When rock-salt GaN (Fm-3m) (+0.75% biaxial strain in the (110) plane) is calculated with HSE06, the computed E_gap is 1.78 eV. In experiments on unstrained GaN (wurtzite, P63mc), the band gap is 3.51 eV (2 K).
We ran BEEF-vdW on HfZrGa₂ (C2, no. 5) (under biaxial strain of -4.5% in the (100) plane) and found that its average DOS within approximately ±0.4 eV of the Fermi level is 0.620 states/eV per atom.
We ran N12 on Ag₅Au₃ (P2/m, no. 10) and found that its computed E_gap is 0.00 eV.
When Ga₇N₅P₂ (I4̄m2, no. 119) (uniaxial [001] strain of +2%) is calculated with PBEsol, the average DOS within approximately ±0.4 eV of the Fermi level is 0.077 states/eV per atom, the energy relative to the unstrained structure is 2.006 meV per atom and the tension-positive uniaxial stress is 2.379 GPa.